First-principles data

Calculations on NpTc2Al (Fm-3m) with r2SCAN yield a computed Eg of 0.0 eV.
In the lab, CuCl (F-43m) shows a band gap of 3.4 eV (0 K). Calculations on zinc-blende CuCl with r²SCAN+U yield a computed Eg of 1.0 eV.
With r²SCAN+D4, we obtain for ordered GeTe0.5Se0.5 (R3m, no. 160) a net magnetization of 0.0 μ_B/atom.
Experimentally, ScF3 (Pm-3m) has a cohesive energy of 5.86 eV per atom (heats of formation). Experimentally, ScF3 (rhombohedral) has a density of 2.5 g/cm³. With r2SCAN, we obtain for ScF3 (P-3m1) a mass density of 3.54 g cm⁻³, an energy relative to competing phases of 98 meV per atom and an atomisation energy per atom of 5.82 eV atom⁻¹.
With PBE, we obtain for Gd2GaAsS2 (P-3m1, no. 164) a net magnetization of 0.0 μ_B/atom.
With r2SCAN, we obtain for Ba2AlWO6 (Fm-3m) a mean atomic volume of 12 Å³/atom.
Calculations on Cr4FeB3 (I4/mcm, no. 140) with r2SCAN yield an incompressibility of 259 GPa.
Calculations on CH3Br (Cmc2_1, no. 36) with r²SCAN+D4 yield a mean atomic volume of 13 Å³/atom.
With r2SCAN, we obtain for TiInSn (Pbam) (no spin) a mass density of 7.04 g cm⁻³, an atomisation energy per atom of 3.60 eV atom⁻¹ and a density of states at the Fermi level of 0.639 per eV per atom.
Calculations on ZrNi9Si4 (I4/mcm, no. 140) with r2SCAN yield a formation energy from the elements of -0.5 eV atom⁻¹.
Calculations on K2AgPtCl6 (P21/c) with HSEsol yield a computed lowest direct bandgap of 1.11 eV, a bandgap calculated with spin–orbit coupling (SOC) of 0.98 eV, a mass density of 3.98 g cm⁻³ and an energy relative to competing phases of 68 meV per atom.
Experiment gives NiTi3S6 (R-3) a volume of 16.95 Å³/atom (diffraction). Calculations on NiTi3S6 (R-3, no. 148) with r2SCAN yield a mean atomic volume of 17 Å³/atom.